First-principles data

Sn3S2Se [Immm], on the lattice of Pb3S2Se by PET-OMat-S (machine-learned potential) -> lowest optical phonon at the zone centre (negative if imaginary) -100.2 cm⁻¹
tetragonal Hf2NbC2N [I4mm] by AM05 -> density of states within about 0.2 eV of the Fermi level 0.292 states/eV per atom
orthorhombic SiPbN2F2 [Cmmm], under 5 GPa by DFT-PBEsol -> lattice constant a 6.200 Å, lattice constant b 7.401 Å, lattice constant c 2.963 Å, density 7.361 g/cm³, mean distance to the nearest neighbour 1.881 Å, change in volume -3.072 %
wurtzite CdS [P63mc] by DFT-PBEsol (remark: doubtful) -> mean electronic relative permittivity 6.263, long-wavelength refractive index (mean over directions) 2.503; vs expt.: electronic permittivity = 5.2 (wurtzite, averaged), refractive index = 2.529 (wurtzite)
ZnSn3O4 [P4mm] by rVV10 -> lowest optical phonon at the zone centre (negative if imaginary) 29.29 cm⁻¹
monoclinic Ga2AlN3 [Cm], (001) plane strained biaxially by +0.75% by PBE0@PBE -> calculated smallest direct gap 4.266 eV; vs expt.: Ga2AlN3 (alloy, P63mc): band gap = 4.09 eV (film, photoluminescence peak)
orthorhombic Sb2WO6 [Aea2], (001) plane strained biaxially by -1% by DFT (LDA) -> volume 12.9 Å³/atom; vs expt.: unstrained Sb2WO6 (P-1): volume = 14.04 Å³/atom (295 K, diffraction)
SrCaZr2O6 [Imm2] by rigid-ion Morse (force field) -> shear modulus (Hill average) 89.05 GPa, Young's modulus (Hill average) 228.3 GPa, energy relative to the P4/mmm structure -61.74 meV/atom, Poisson's ratio (Hill average) 0.282, longitudinal speed of sound in a polycrystal 7.695 km/s, transverse speed of sound in a polycrystal 4.242 km/s
hexagonal CaZn2 [P6/mmm] by DFT-PBE -> energy of formation -0.28 eV/atom; vs expt.: CaZn2 (Imma): formation enthalpy = -22.5 kcal/mol (298 K)
lonsdaleite (C) [P63/mmc], -0.8% biaxial strain in the (0001) plane by RPBE -> calculated band gap 3.38 eV; vs expt.: unstrained C (diamond): band gap = 5.5 eV (indirect, CVD diamond, EELS)
W4Ag [I4/m] by DFT-PBEsol (remark: doubtful: it includes the strain energy of another functional's geometry) -> energy of formation 0.48 eV/atom
BeCd2S2Se [P3m1] by DFT-r2SCAN -> lattice constant a 3.957 Å, lattice constant c 10.02 Å, density 4.604 g/cm³, mean distance to the nearest neighbour 2.346 Å